Computed values

Compound	Space group	Case	Functional	Result	expt.
MoAs	P63/mmc	-	PET-OMat-S (machine-learned potential)	cell volume per atom 16.3 A^3/atom	-
cubic AgAl	P213	-	DFT (PBE)	near-Fermi-level density of states (DOS, window half-width ≈ 0.2 eV) 0.247 states/eV per atom	-
cubic Mn4Hg3Pd	Im-3m	-	DFT (LDA)	heat of formation 0.37 eV per atom	-
hexagonal sodium arsenide (Na3As)	P63/mmc	-	RPBE	cell volume per atom 26.8 A^3/atom	volume = 25.17 Å³/atom (diffraction)
VSnS4	-	nanosheet, -0.75% in-plane biaxial strain	DFT (PBEsol)	work function 5.86 eV	-
V2MoRu	Fm-3m	at 4.5 GPa	WC	lowest Γ-point phonon frequency excluding acoustic modes (imaginary reported as negative) 210.2 cm^-1	-
TaCrC2	R-3m	-	AM05	net magnetic moment μ 0.38 Bohr magnetons per atom	-
Janus SnSSe	-	under biaxial strain of +1.2% in the (0001) plane	GW (G0W0 from PBE)	calculated band-gap energy 1.28 eV	SnSSe (alloy, P-3m1): band gap = 1.59 eV (nanostructure, diffuse reflectance)